{"formula": "Ru3CoSb9Te3", "sg": "R3", "xc": "r²SCAN", "volume per atom [Å³ per atom]": 25}
{"formula": "CuFeSe2", "sg": "P-42m", "xc": "r²SCAN", "volume per atom [Å³ per atom]": 21, "lab value": "CuFeSe2 (P-42c): volume = 21.12 Å³/atom (diffraction)"}
{"formula": "Ga2Se5", "sg": "P21212", "xc": "r2SCAN+rVV10", "volume per atom [Å³ per atom]": 25}
{"formula": "Ni3Sr4H12", "sg": "Im-3m", "xc": "r²SCAN", "volume per atom [Å³ per atom]": 11}
{"formula": "Cs2Cl", "sg": "P-3m1", "xc": "vdW-DF3-opt2", "volume per atom [Å³ per atom]": 61}
{"formula": "Sr9O7", "sg": "R-3m", "xc": "PBEsol", "volume per atom [Å³ per atom]": 20}
{"formula": "Zr5BSb3", "sg": "P63/mcm", "xc": "PBEsol", "volume per atom [Å³ per atom]": 19}
{"formula": "SnHgAg2Se2S2", "sg": "C2", "xc": "r2SCAN+rVV10", "volume per atom [Å³ per atom]": 26}